compound	symmetry	system	method	remark	result	experiment
tetragonal LaMnFeSi$_2$ (100)	No. 119	4.0 Å thick film	HSEsol	-	magnetic moment 1.32 μ_B/atom	-
In3GaPAs3	Cm	-	PET-OMat-S (machine-learned potential)	-	average volume per atom 27.3 A^3/atom	-
orthorhombic Cu$_3$SbTe$_4$	No. 31	bismuth replacing antimony (BiSb), 1 out of 4	LDA	doubtful: it includes the strain energy of another functional's geometry	ΔE$_{sub}$ -0.06 eV	-
rhombohedral Mg$_3$InAlO$_6$	No. 160	neutral native magnesium interstitial (Mg$_\text{i}$), 33-atom simulation cell, with respect to the elemental phases	WC	doubtful: it includes the strain energy of another functional's geometry	ΔE$_f$ 2.02 eV	-
orthorhombic PtCuAl$_6$	No. 47	silicon replacing aluminum (SiAl) (site 1 of 3), 1 out of 24	PBEsol	-	density of states within about 0.4 eV of the Fermi energy 0.344 states/eV per atom	-
thortveitite-type scandium disilicate	-	-	r2SCAN	-	cell length a 6.523 Å; cell length b 8.519 Å; c 4.695 Å	a = 6.503, b = 8.498, c = 4.682 Å (structure refinement, on the paper's own axes)
monoclinic pentavanadium octasulfide	No. 12	tantalum replacing vanadium (Ta$_\text{V}$) (site 2 of 3), 1 out of 10	r2SCAN	doubtful: the cells may be in different spin or electronic states, so their differences needn't come from the stated change	ΔE$_{sub}$ -1.04 eV	-
MgZrSb2	P-3m1	-	r2SCAN	-	density of states within about 0.2 eV of the Fermi energy 0.295 states/eV per atom; Fermi-surface average of v$_F$ 5.555 10⁵ m/s	-
Cs2NaYCl6	Fm-3m	-	SevenNet-0 (machine-learned potential)	-	bulk modulus B 18 GPa	-
Gd2B3C2	Cmmm	-	r2SCAN+SOC	-	density of states within about 0.2 eV of the Fermi energy 0.261 states/eV per atom; max. atomic spin moment m$_s$ 6.795 μ_B; largest single-atom μ$_{orb}$ (magnitude) 0.008 μ_B	-
PdPt3Se8	R-3	-	r2SCAN	doubtful: differences from other cells or methods may come from unequal k-meshes, smearings or other settings	VRH shear modulus G 29.48 GPa; E$_{Hill}$ 81.27 GPa; elastic stiffness coefficient c$_{11}$ 151.6 GPa; elastic stiffness coefficient c$_{12}$ 98.98 GPa; elastic stiffness coefficient c$_{13}$ 88.17 GPa; elastic stiffness coefficient c$_{33}$ 149.5 GPa	-
monoclinic ordered SnS$_{0.75}$Se$_{0.25}$Te	No. 8	neutral selenium vacancy defect (VSe), periodic cell with 48 atoms	HSE06	-	density of states within about 0.4 eV of the Fermi energy 0.189 states/eV per atom	-
tetragonal TaIr$_4$Al$_5$	No. 123	hafnium replacing tantalum (HfTa), 1 out of 4	r2SCAN+SOC	-	density of states within about 0.4 eV of the Fermi energy 0.236 states/eV per atom	-
orthorhombic ordered In$_{0.5}$Al$_{0.5}$P$_{0.5}$Sb$_{0.5}$	No. 26	neutral indium vacancy defect (VIn), 32-atom simulation cell, with respect to the elemental phases	PBEsol	doubtful	ΔE$_f$ 2.02 eV	-
InGa4AsSb4	Imm2	-	HSE06	-	computed band gap 0.64 eV	-
rhombohedral CaMgAu$_4$In$_2$ (11-20)	No. 166	11.9 Å thick film	SG4	-	computed band gap 0.00 eV	-
tetragonal AgAlGeSe$_4$	No. 82	bromine replacing selenium (BrSe), 1 out of 20	HSE06	-	computed maximum gap around the Fermi energy 0.969 eV; computed HOMO-LUMO energy gap ΔE$_{HL}$ 0.969 eV; total magnetization of the cell 1 μ_B; max. atomic spin moment m$_s$ 0.236 μ_B	undoped AgAlGeSe4 (phase not stated): band gap 2.02 eV
tetragonal YRu$_2$Ga$_2$C	No. 123	neutral gallium vacancy defect (VGa), 24-atom simulation cell, with respect to the elemental phases	r2SCAN	-	ΔE$_f$ 1.25 eV	-
monoclinic Sr$_2$Pd$_2$In$_3$	No. 12	tin replacing indium (SnIn) (4-fold site), 1 out of 12	PBEsol	-	ΔE$_{sub}$ -0.35 eV	-
Zr3RhGa5	P31m	neutral Zr vacancy, 27-atom cell, from the pure elements	PBEsol	-	ΔE$_f$ 2.69 eV	-
rhombohedral Ti$_2$InN	No. 160	neutral boron interstitial defect (B$_\text{i}$), periodic cell with 28 atoms	r2SCAN	-	maximum host-atom displacement 0.173 Å	-
monoclinic Si$_6$C$_5$Ge	No. 6	neutral silicon vacancy defect (VSi) (site 1 of 6), 24-atom simulation cell, with respect to the elemental phases	HSE06	doubtful: it includes the strain energy of another functional's geometry	ΔE$_f$ 0.27 eV	-
monoclinic Au$_4$Ag$_2$Sn$_3$	No. 12	-	PBEsol	-	computed band gap 0.00 eV	-
SrNiH6	R-3m	neutral H interstitial, 32-atom cell	r2SCAN	-	maximum host-atom displacement 0.461 Å	-
monoclinic Y$_2$Sc$_4$InN$_7$	No. 12	neutral yttrium vacancy defect (VY), 42-atom simulation cell, with respect to the elemental phases	WC	doubtful: it includes the strain energy of another functional's geometry	ΔE$_f$ 9.08 eV	-
UCd2O5	C2/c	neutral O vacancy (site 3 of 3), 32-atom cell	PBEsol	-	computed maximum gap around the Fermi energy 1.127 eV; computed HOMO-LUMO energy gap ΔE$_{HL}$ 1.127 eV	-
monoclinic ordered In$_{0.2}$Ga$_{0.2}$Al$_{0.6}$Sb (010)	No. 8	6.6 Å thick film	HSE03	-	computed direct gap E$_g$,dir 0.686 eV	-
orthorhombic LaGa$_2$Al$_4$ (100)	No. 65	6.3 Å thick film	HSE06	-	work function Φ 3.99 eV	-
Cs5CuBi2	R-3m	(10-10) surface, 5.6 Å film	r2SCAN	doubtful: the run may have ended in a false, metastable or unconverged electronic or spin state	VBM depth below vacuum 1.68 eV	-
orthorhombic Ag$_2$GeTe$_3$ (010)	No. 36	11.4 Å thick film	PBEsol	-	VBM depth below vacuum 4.90 eV	-
AgCu3Zn4	P4/mmm	-	vdW-DF3-opt2	-	density of states within about 0.4 eV of the Fermi energy 0.252 states/eV per atom	-
orthorhombic Mg$_2$LaPd	No. 63	cadmium replacing magnesium (CdMg), 1 out of 12	HSE06	-	ΔE$_{sub}$ -0.22 eV	-